Simulation summary

ScAlP2 (P3m1), pressure: 2 GPa by HSE06 hybrid DFT -> computed smallest direct gap 2.678 eV
Nb3WO8 (Cmmm), +2% (010) biaxial strain by DFT-LDA -> computed band gap 0.00 eV
brunogeierite (GeFe2O4), -1.2% (110) biaxial strain by DFT (PBEsol) -> density 5.736 g/cm³, mean distance to the nearest neighbour 1.866 Å, shortest distance from Ge to its first shell of neighbours 1.781 Å, longest distance from Ge to its first shell of neighbours 1.782 Å, strain normal to the (110) plane 1.489 %; vs experiment: unstrained GeFe2O4 (spinel, Fd-3m): density = 5.55 g/cm³
In4TeSeS2 (P3m1) by r2SCAN+D3(BJ) -> computed band gap 0.40 eV
GeSiO4 (I-4), -1% strain applied along the [001] axis by HSE06@PBE -> computed band gap 6.71 eV
SnSi5C6 (C2), +2.4% biaxial strain in the (100) plane by GFN1-xTB (tight binding) -> computed smallest direct gap 1.905 eV
WMoCo2 (Cmmm) by PET-OMat-S (machine-learned potential) -> volume 13.0 Å³/atom
NiAs-type manganese selenide (P63/mmc), +1% strain applied along the [1-100] axis by r2SCAN meta-GGA (remark: doubtful: the differences between the cells may be largely numerical noise or rounding; without LO-TO splitting) -> highest zone-center phonon frequency 230 cm-1
Cd2Mn2PAs (P4mm) by MACE-MPA-0 (machine-learned potential) (remark: without LO-TO splitting) -> highest zone-center phonon frequency 301 cm-1
Zn2SnGeO6 (R3), -1% strain applied along the [0001] axis by rigid-ion Morse (force field) -> volume 10.4 Å³/atom
RhCoAl2 (C2/m) by DFT (PBEsol) (remark: not the ground state; without LO-TO splitting) -> highest zone-center phonon frequency 384 cm-1
NbWCAs (Pmma) by DFT (PBEsol) -> computed band gap 0.00 eV
WMo3N2 (Imm2) by rSCAN (remark: doubtful: it includes the strain energy of another functional's geometry) -> energy relative to the Pmm2 order -5.066 meV/atom
tetradymite-type Sb2SeTe2, +0.8% (0001) biaxial strain by DFT (PBE) -> computed band gap 0.00 eV; vs experiment: unstrained Sb2SeTe2 (R-3m): band gap = 0.34 eV (296 K, optical transmission)
SnSi3O8 (Cmmm), uniaxial strain ∥ [001]: -2.4%, transverse dimensions constant by PET-OMat-S (machine-learned potential) -> energy relative to the unstrained cell 10.02 meV/atom, uniaxial stress, positive in tension -15.14 GPa
B2 cesium chloride, -0.75% (111) biaxial strain by DFT (PBEsol) (remark: without LO-TO splitting) -> highest zone-center phonon frequency 99 cm-1; vs experiment: CsCl (Pm-3m): highest zone-centre phonon = 101 cm⁻¹ (film, far-infrared transmission)
LiMoSO (R3m) by DFT (PBEsol) -> density of states within about 0.2 eV of the Fermi level 0.369 states/eV per atom, mean Fermi velocity 4.743 10⁵ m/s
B20 RuGe (P213) by MACE-MPA-0+D3(BJ) (machine-learned potential) -> volume 14.2 Å³/atom
rocksalt lithium chloride (Fm-3m) by MACE-MPA-0 (machine-learned potential) -> shear modulus (Hill average) 21.76 GPa, Young's modulus (Hill average) 55.26 GPa, elastic constant C11 61.72 GPa, elastic constant C12 29.07 GPa, elastic constant C44 26.39 GPa, Poisson's ratio (Hill average) 0.270; vs experiment: shear modulus = 19.23 GPa (rock salt, 295 K, Hill average of measured single-crystal constants, ultrasonic pulse), Young's modulus = 47.97 GPa (NaCl structure, polycrystal, 298 K, Voigt-Reuss-Hill average of single-crystal constants, from single-crystal elastic constants), C11 = 49.4 GPa (rock-salt, single crystal, 298 K), C12 = 23.1 GPa (single crystal, 295 K), C44 = 24.6 GPa (rock-salt, single crystal, 298 K), Poisson's ratio = 0.245 (298 K)
SnZrGe2 (P-4m2) by RPBE (remark: doubtful) -> density of states within about 0.2 eV of the Fermi level 0.184 states/eV per atom
SnSSe, sheet, in-plane strain: +1.5%, biaxial by PBE+SOC (remark: doubtful) -> hole mass (harmonic mean over directions) 0.344 m_e
B3 magnesium sulfide by r2SCAN meta-GGA -> volume 22.7 Å³/atom; vs experiment: MgS (Fm-3m): volume = 17.61 Å³/atom (diffraction)
LaY (P-6m2), +2.4% biaxial strain in the (0001) plane by SCAN -> computed band gap 0.00 eV; vs experiment: unstrained LaY (phase not stated): band gap = 0 eV (a metal, no gap)
Pb3Hg2S5 (C2/m) by revTPSS (remark: doubtful: the gap is so narrow that the bands may be inverted) -> hole mass (harmonic mean over directions) 0.617 m_e
GeCr2SiTe6 (R3) by PBEsol0 (remark: doubtful: the step to a band edge, which was taken from another method's bands, may not hold here) -> computed band gap 1.43 eV
BiSb3Se2Te4, sheet, uniaxial Δa/a_0 = -0.5%, with a the shortest lattice vector by HSE06@PBE -> computed band gap 1.03 eV
GeSb2S4 (R3m) by HSE06 hybrid DFT (remark: doubtful: the step to a band edge, which was taken from another method's bands, may not hold here) -> computed band gap 0.21 eV
In5Sb4As (R3m), +3% strain applied along the [0001] axis by DFT-LDA -> density of states within about 0.2 eV of the Fermi level 0.042 states/eV per atom
AlTaO4 (aluminum tantalate) (P-4m2) by DFT (PBE) -> volume 10.1 Å³/atom; vs experiment: AlTaO4 (C2/m): volume = 11.73 Å³/atom (diffraction)
ZrW2TiSi4 (Pmm2), +1% (100) biaxial strain by DFT-LDA -> density of states within about 0.2 eV of the Fermi level 0.431 states/eV per atom, energy relative to the unstrained cell 3.162 meV/atom, mean in-plane stress, positive in tension 3.227 GPa
WGeSi (I4mm), [100], [001] shear strain component = +2.25% by DFT (PBE) -> density of states within about 0.2 eV of the Fermi level 0.183 states/eV per atom, mean Fermi velocity 4.733 10⁵ m/s, energy relative to the unstrained cell 3.922 meV/atom, shear stress 3.797 GPa
SrAl2PbO6 (Imm2) by DFT (PBE) (remark: doubtful: the gap is so narrow that the bands may be inverted) -> hole mass (harmonic mean over directions) 1.155 m_e